DFT (PBEsol) run on monoclinic Ti4GeCSn2 [Pm, No. 6] finished: density ρ = 5.844 g cm⁻³, mean NN distance = 2.402 Å, a = 7.215 Å, b = 3.088 Å, length of lattice vector c = 7.423 Å, interaxial angle β in the conventional cell = 118.1 degrees
DFT-LDA run on Mg2HfPbO6 [Amm2] (remark: without LO-TO splitting) finished: highest-frequency Γ mode without LO–TO splitting = 884 cm^-1
AM05 run on TiSiC2 [P3m1], +1.6% biaxial strain in the (0001) plane, other dimensions held finished: computed minimum direct band gap = 0.771 eV
DFT (PBE) run on BaNiS2 [P4/nmm], +2% uniaxial strain along [001] finished: electronic density of states near the Fermi level (within about 0.2 eV) = 0.504 states/eV per atom, strain-induced change in total energy = 2.328 meV/atom, uniaxial tensile stress (negative in compression) = 1.726 GPa
DFT (r2SCAN) run on PtTi2S3Se3, sheet finished: ionization potential (IP) = 5.73 eV
MACE-MPA-0 (machine-learned potential) run on hexagonal ordered Ta0.5Nb0.5C [P-6m2, No. 187] (remark: without LO-TO splitting) finished: highest-frequency Γ mode without LO–TO splitting = 479 cm^-1
DFT (r2SCAN) run on hexagonal HfLa2N2Se2 [P-6m2, No. 187], fixed La2HfN2S2 cell finished: mean NN distance = 2.468 Å, average distance from the Se site to its 4 nearest neighbors = 2.793 Å
PET-OMAD-S (machine-learned potential) run on trigonal MoNbN2 [P-3m1, No. 164] finished: bulk modulus = 330 GPa
DFT (PBE) run on SnSi4C5 [R3m] finished: volume per atom = 11.6 A^3/atom
PET-OMat-S (machine-learned potential) run on FeO [Fm-3m], -1% biaxial strain in the (001) plane finished: strain-induced change in total energy = 0.137 meV/atom, mean in-plane normal stress in the tension-positive convention = -0.608 GPa
DFT (PBE) run on B1 cadmium telluride finished: volume per atom = 28.8 A^3/atom; vs lab value: CdTe (F-43m): volume 34.01 Å³/atom (diffraction)
rev-vdW-DF2 run on monoclinic PtZrS4 [P2/m, No. 10], -2% (100) biaxial strain finished: average electron effective mass = 0.40 m0
r2SCAN+rVV10 run on K2NiF4-type distrontium ruthenate, -2.25% (001) biaxial strain finished: electronic density of states near the Fermi level (within about 0.2 eV) = 0.411 states/eV per atom, strain-induced change in total energy = 17.93 meV/atom, mean in-plane normal stress in the tension-positive convention = -9.681 GPa
DFT (PBEsol) run on Lu2IrCoC2 [Pmmm] finished: electronic density of states near the Fermi level (within about 0.2 eV) = 0.493 states/eV per atom
DFT-LDA run on tetragonal ordered K0.5Na1.5Ga3 [I4mm, No. 107], +1.5% (001) biaxial strain finished: strain component in the direction normal to (001) = -0.536 %
RPBE run on In2PAs [P-4m2] finished: lowest optical phonon frequency at Γ (imaginary shown as negative) = 59.42 cm^-1